DFT results

monoclinic strontium chromate(VI)
functional: PBEsol
mean atomic volume: 14.1 Å3/atom
lab value: volume = 14.26 Å³/atom (diffraction)

rutile magnesium difluoride
functional: PBEsol, at 300 K with vibrations, on the crystal relaxed again in that
mean atomic volume: 11.2 Å3/atom
lab value: volume = 10.88 Å³/atom (diffraction)

rock-salt AgBr (Fm-3m)
functional: BLYP
E$_{form}$: -0.38 eV/atom
lab value: formation enthalpy = -100.4 kJ/mol (bromargyrite, 298 K)

α-tin(II) selenide (Pnma, orthorhombic)
functional: RPBE
low-frequency dielectric constant: 22.7
lab value: static permittivity = 45 (orthorhombic, distorted NaCl)

epsilon-iron monosilicide (P2$_1$3, cubic)
functional: optB88-vdW
a-axis lattice constant: 4.458 Å
lab value: a = 4.483 Å

CeB$_4$ (cerium tetraboride) (P4/mbm, tetragonal)
functional: r²SCANh
spin moment of cerium: 0.81 μB

SbSBr (Pnma), on the r2SCAN+rVV10 structure
functional: HSE06
theoretical E$_{gap}$: 2.39 eV
lab value: band gap = 2.2 eV (single crystal, photoconductivity spectrum)

body-centered cubic elemental sodium
functional: BLYP
C$_{33}$: 8.0 GPa
C$_{44}$: 5.6 GPa
C$_{66}$: 5.6 GPa
lab value: C44 = 4.19 GPa (cubic, single crystal, 299 K)